Simulation summary

crystal  space group  system  observed  theory  mean atomic volume [Å³ per atom]
orthorhombic AgAlS₂Se₂Zn₂  Fmm2  -  -  PET-MAD-S 1.6 (machine-learned potential)  22
tetragonal ordered NaIn₀.₅Ga₀.₅Se₂  I-4  -  -  DFT-r2SCAN  28
cubic Li-Mg-Pt-Sn compound LiMgPtSn  F-43m  -  volume = 16.36 Å³/atom (diffraction)  PET-OMAD-S (machine-learned potential)  16
orthorhombic Ti-Nb-Ru-Al compound TiNbRu₃Al  Amm2  -  -  PET-MAD-S 1.6 (machine-learned potential)  15
Mn2Ge3S2Se3  R3m  at 0.5 GPa  -  DFT-r2SCAN  20
rhombohedral F₆SbTl  R-3  -  -  DFT (LDA)  15
rhombohedral Cl₃GeNa  R3c  biaxially strained by +2.25% in the (0001) plane  -  vdW-DF2  29
tetragonal cesium lithium fluoride (CsLi₂F₃)  I4/mmm  -  -  AM05  14
tetragonal Mo-Ni compound MoNi  P4/mmm  -  -  r2SCAN+rVV10  13
SrCuTeF  P4/nmm  -1.2% uniaxial strain along [100]  -  DFT-r2SCAN  21
monoclinic lead cadmium sulfide (PbCd₃S₄)  Cm  -  -  DFT-HSE06  26
cubic lithium cobalt silicide (LiCo₂Si)  Fm-3m  -  -  MACE-MPA-0 (machine-learned potential)  10